Computed values

Q: What does DFT-PBEsol give for Fe6PtPdIr2 (#99) (remark: not the ground state)?
A: The formation energy per atom is -0.02 eV atom⁻¹.

Q: What does optB88-vdW give for HfTa2S2Se4 (P3m1) (remark: doubtful: it includes the strain energy of another functional's geometry)?
A: The formation energy per atom is -1.11 eV atom⁻¹.

Q: What does BEEF-vdW give for Cu2RhAl3 (#123)?
A: The mean atomic volume is 13.6 A^3/atom.

Q: What does BEEF-vdW give for PbMnZnF6 (#149)?
A: The largest on-site spin moment is 4.580 μB.

Q: What does DFT-PBEsol give for Y4Au3Sb (#139)?
A: The mean atomic volume is 23.3 A^3/atom.

Task: estimate the DFT-HSE06 result for KBiSSe (#160) (ordering with R3m symmetry, 33% of pairs unlike).
Answer: computed energy gap 1.95 eV

Q: What does DFT-PBEsol give for CaNi2AlIn (#119)?
A: The mean density of states in a window of roughly ±0.2 eV centred on EF is 0.600 states/eV per atom.

Q: What does DFT-HSE06 give for CrTi5ZrN7 (#160)?
A: The magnetization M is 0.15 μ_B/atom.

Task: estimate the r²SCAN+rVV10 result for Pt8Li (#139).
Answer: formation energy per atom -0.19 eV atom⁻¹

Task: estimate the DFT-HSE06 result for HfVO4 (#12) ((001) biaxial strain, ε = +2.4%).
Answer: mean atomic volume 13.3 A^3/atom

Task: estimate the DFT-PBEsol result for Hf4Co2NiPt (#6) (at 20 GPa).
Answer: mean density of states in a window of roughly ±0.2 eV centred on EF 0.626 states/eV per atom

Q: What does N12 give for nickel disilicide (#58)?
A: The mean density of states in a window of roughly ±0.4 eV centred on EF is 0.294 states/eV per atom.

Q: What does DFT-r2SCAN give for SnCd3STe3 (P3m1)?
A: The mean atomic volume is 34.0 A^3/atom.

Task: estimate the DFT (LDA) result for YFeB (#129).
Answer: mean density of states in a window of roughly ±0.2 eV centred on EF 1.104 states/eV per atom and largest on-site spin moment 0.000 μB

Task: estimate the DFT (LDA) result for SiSeS (#49).
Answer: computed min. direct gap 2.326 eV

Task: estimate the DFT-PBEsol result for ZrWCr4 (#51) (at the lattice parameters of MoWCr4).
Answer: mean NN distance 2.485 angstrom and average nearest-neighbor distance at the 16-coordinate Zr site 2.837 angstrom

Q: What does DFT-r2SCAN give for WTaSiGe3 (#5)?
A: The mean atomic volume is 15.4 A^3/atom.

Task: estimate the r²SCAN+rVV10 result for Mn3Co2IrSi6 (#12).
Answer: mean atomic volume 10.8 A^3/atom

Q: What does r²SCAN+rVV10 give for CoNiAg2 (#187)?
A: The mean atomic volume is 13.9 A^3/atom.

Q: What does DFT-r2SCAN give for Ca2Ru2Zn (Immm)?
A: The a is 4.528 angstrom, the length of lattice vector b is 4.876 angstrom, the unit cell dimension c is 9.323 angstrom, the density is 5.608 g/cc and the mean NN distance is 2.679 angstrom.

Task: estimate the DFT-r2SCAN result for Ti3Ga (#139) ((001) biaxial strain, ε = +2%).
Answer: strain perpendicular to the (001) plane -1.783 %

Task: estimate the MS-B86bl result for ordered KTaSe1.5S0.5 (#156).
Answer: computed min. direct gap 0.994 eV

As measured, UPb (I41/amd) has a = 4.579, c = 10.518 Å (diffraction) and a density of 13.27 g/cm³ (tetragonal, related to α-ThSi2, X-ray density, X-ray powder diffraction).
Q: What does DFT-PBEsol give for UPb (I41/amd)?
A: The a is 4.503 angstrom, the unit cell dimension c is 10.05 angstrom, the density is 14.51 g/cc and the mean NN distance is 3.184 angstrom.

Task: estimate the rev-vdW-DF2 result for Ge2TeSe6 (#12) ((010) biaxial strain, ε = +0.8%).
Answer: mean density of states in a window of roughly ±0.2 eV centred on EF 0.230 states/eV per atom, energy difference ΔE with respect to the unstrained lattice 0.539 meV/atom and avg. in-plane stress (+ = tension) 0.501 GPa